First-principles data

OFR2 run on MnFe3 intermetallic (#221) finished: magnetic moment per atom = 2.84 μ_B/atom
PET-OMAD-S (machine-learned potential) run on cadmium mercury zinc telluride CdHgZn2Te4 (#82) finished: formation energy from the elements = -0.33 eV atom⁻¹
r²SCAN-L run on ZnZrIrNi intermetallic (#216) finished: atomic volume = 15.2 A^3/atom
DFT-PBEsol run on barium chromium niobium sulfide Ba2CrNbS6 (#225) (remark: not the ground state) finished: Debye temperature (elastic) = 340.4 K
DFT (r2SCAN) run on rhombohedral CuLaO3, uniaxially strained by +1.2% along [11-20] finished: a = 5.454 angstrom, crystal density = 7.241 g/cm3, average distance from each atom to its closest neighbor = 2.048 angstrom, shortest La nearest-neighbour distance = 2.456 angstrom, average lateral strain = -0.442 %; vs experiment: unstrained CuLaO3 (R-3c): a = 5.499, c = 13.217 Å (diffraction)
DFT (LDA) run on Na3LiH4 (Pm-3m) finished: average electronic part of the relative permittivity = 3.506, long-wavelength index of refraction (isotropic average) = 1.873, Δn (ne − no) = 0.000
LDA (VWN) run on D019 GeMn3, +2.4% biaxial strain parallel to (0001) finished: electronic density of states near the Fermi level (within about 0.2 eV) = 1.037 states/eV per atom, spin polarisation of the electronic states near the Fermi level = -15.91 %, max. atomic spin moment ms = 2.976 μ_B; vs experiment: unstrained GeMn3 (D0_19, P63/mmc): ordered moment 2.4 μB (for Mn, 77 K, composition Mn3.4Ge)
PET-MAD-S 1.6 (machine-learned potential) run on dhcp Pd (remark: without LO-TO splitting) finished: maximum zone-center phonon frequency (no LO-TO splitting) = 220 1/cm